Calculated properties

We ran r2SCAN+D3(BJ) on a sheet of Mg2Al2S3Te2 in P-3m1 (2 layers) and found that its electron affinity is 2.82 eV. We ran SOGGA on orthorhombic Ru2PtAl3 in Cmmm, #65 and found that its N(E) within ~0.4 eV of E_F is 0.386 states/eV per atom. We ran PET-OMAD-S (machine-learned potential) on a neutral Si vacancy in tetragonal ScNbSi in I4/mmm, #139 (relative to the pure elements, supercell of 30 atoms) and found that its energy of formation is 3.38 eV. We ran HSE06 on a Mo-on-Ag substitution in wurtzite-stannite Ag2HgSnSe4 (on 1 of 8 sublattice sites) and found that its calculated maximum gap around the Fermi energy is 0.705 eV, its calculated energy separation between the highest filled and lowest empty states is 0.705 eV, its net magnetic moment of the simulation cell (spin only) is 1 Bohr magnetons and its maximum atom-resolved spin moment is 1.107 Bohr magnetons. When monoclinic Ga5PAs3Sb in Cm, #8 is calculated with HSE06, the a is 13.42 Å, the cell length b is 4.052 Å, the lattice parameter c is 9.926 Å, the density is 5.133 g/cm3, the average nearest-neighbor distance is 2.443 Å and the conventional unit cell angle β is 119.5 °. When the hexagonal Sc3Zr(0001) surface in P63/mmc, #194 (t_film = 10.1 Å) is calculated with HSE06, the electron work function is 3.70 eV. We ran HSE06 on a neutral O vacancy (site 6 of 7) in K2Cu3Ge5O14 in P-1 (48-atom cell, from the pure elements) and found that its energy of formation is 3.32 eV. We ran PBEsol on the hexagonal CsVCl3(11-20) surface (t_film = 14.4 Å) (remark: not the ground state) and found that its γ_surf is 0.17 J/m². We ran HSE06 on the neutral O self-interstitial in triclinic NiTeO4 in P-1, #2 (36-site supercell) and found that its calculated maximum gap around the Fermi energy is 2.538 eV, its calculated energy separation between the highest filled and lowest empty states is 2.538 eV, its net magnetic moment of the simulation cell (spin only) is 0.000 Bohr magnetons and its maximum atom-resolved spin moment is 1.753 Bohr magnetons. When a (001) thin film of Ni3Bi2Te2 (about 12 Å thick, orientation given in the ordered crystal's axes, with arsenic in place of the outermost bismuth) is calculated with HSE06, the calculated E_gap is 0.00 eV. When the (001) surface of Ir8Rh2Co in C2/m (11.6 Å film) is calculated with HSE06, the N(E) within ~0.2 eV of E_F is 0.632 states/eV per atom, the spin polarization near the Fermi level is -3.32 % and the maximum atom-resolved spin moment is 2.345 Bohr magnetons. When a Ni-on-Ag substitution in monoclinic AgNCO in P21/m, #11 (on 1 of 8 sublattice sites) is calculated with HSEsol, the calculated maximum gap around the Fermi energy is 2.601 eV, the calculated energy separation between the highest filled and lowest empty states is 2.601 eV, the net magnetic moment of the simulation cell (spin only) is 1 Bohr magnetons and the maximum atom-resolved spin moment is 0.941 Bohr magnetons. We ran MS0 on a neutral Pb vacancy in LiNbO3-type ZnPbO3 (relative to the pure elements, supercell of 40 atoms) (remark: doubtful: it includes the strain energy of another functional's geometry) and found that its energy of formation is 7.03 eV. When SrCN2 (R-3m) is measured, the volume is 17.12 Å³/atom (293 K, diffraction). When β-SrCN2 is calculated with CHGNet 0.3.0 (machine-learned potential), the cell volume per atom is 17.6 A^3/atom. We ran r²SCAN on the beta-NaN3(10-10) surface (t_film = 5.3 Å) and found that its valence band maximum below the vacuum level is 4.16 eV. When a Sn-on-In substitution (site 1 of 7) in tetragonal Ti5In11 in P4mm, #99 (on 1 of 22 sublattice sites) is calculated with r²SCAN, the N(E) within ~0.4 eV of E_F is 0.511 states/eV per atom.